First-principles data

* CsO2Cl (space group C2/c): DFT-HSE06 lowest optical phonon at the zone centre (negative if imaginary) 22.41 cm⁻¹
* cubic CdO₂: r2SCAN+rVV10 volume 12.3 Å³/atom
* LaLu₃O₆ (space group #31), +2% (100) biaxial strain, out-of-plane dimension fixed: DFT-r2SCAN calculated smallest direct gap 3.035 eV
* MgCdHg₂Se₄ (space group #121), +0.8% uniaxial deformation along [100]: PBEsol+D3(BJ) (remark: doubtful: the gap is so narrow that the bands may be crossed or inverted) calculated smallest direct gap 0.138 eV
* ScAg₃As₂O₈ (space group #12), at 8 GPa: DFT-PBEsol volume 12.3 Å³/atom
* Ca₂SeH₂ (space group #164): r2SCAN+D4 calculated smallest direct gap 2.996 eV
* La₂CoCuC (space group #123): DFT-PBEsol (remark: without LO-TO splitting) highest zone-center phonon frequency 798 cm-1
* HfW₂S₆ (space group #162): rVV10 lowest optical phonon at the zone centre (negative if imaginary) -87.89 cm⁻¹
* InB₃N₂As₂ (space group #156): PET-MAD-S 1.6 (machine-learned potential) formation energy 0.10 eV/atom
* YScAg₄ (space group #12): DFT (LDA) formation energy -0.36 eV/atom
* TiTaRu₄Al₂ (space group #123): LAK formation energy -0.90 eV/atom
* C2H3AgClN (space group P21/m), at 3 GPa: DD-RSH-CAM calculated band gap 5.64 eV
* CaMn₂Bi₂ (space group #164): DFT-PBEsol (remark: not the ground state) density of states within about 0.2 eV of the Fermi level 1.186 states/eV per atom, spin polarisation near the Fermi level -51.04 %, largest spin moment on one atom 4.010 μB; vs experiment: ordered moment = 3.85 μB (trigonal CaAl2Si2-type, for Mn, neutron diffraction)
* LaHS₂ (space group #11), -2% uniaxial deformation along [100]: HISS calculated band gap 3.71 eV
* CdPt₅P (space group #123): DFT-r2SCAN density of states within about 0.2 eV of the Fermi level 0.398 states/eV per atom
* NaLa₂TaS₄O₂ (space group #1): DFT-r2SCAN hole mass (harmonic mean over directions) 0.862 m_e, highest zone-centre vibration of the computed cell 648.0 cm⁻¹
* Ni₅Al₃ (space group #65), +1% biaxial strain parallel to (100): LDA (VWN) density of states within about 0.2 eV of the Fermi level 0.508 states/eV per atom
* TlCdAsCl6 (space group P312), on the lattice of TlCdSbCl6: GW (G0W0 from PBEsol) calculated smallest direct gap 4.706 eV
* TiMnRhGe (space group #216): DFT (LDA) longitudinal speed of sound in a polycrystal 6.540 km/s, transverse speed of sound in a polycrystal 3.450 km/s, elastic Debye temperature 492.6 K
* Mg₂HgZn₃S₆ (space group #156): DFT-r2SCAN calculated smallest direct gap 1.511 eV
* Li2MgI4 (space group C2/m): PET-OMat-S (machine-learned potential) bulk modulus 13 GPa
* Cs₂Al₂Sb₂S (space group #12): DFT-PBEsol lowest optical phonon at the zone centre (negative if imaginary) 42.93 cm⁻¹
* Ag2Bi2S3Se (space group C2), on the lattice of Ag2Tl2S3Se: PET-MAD-S 1.6 (machine-learned potential) lowest optical phonon at the zone centre (negative if imaginary) -41.99 cm⁻¹
* Rb₄TeSe (space group #123): HISS+SOC calculated band gap 2.72 eV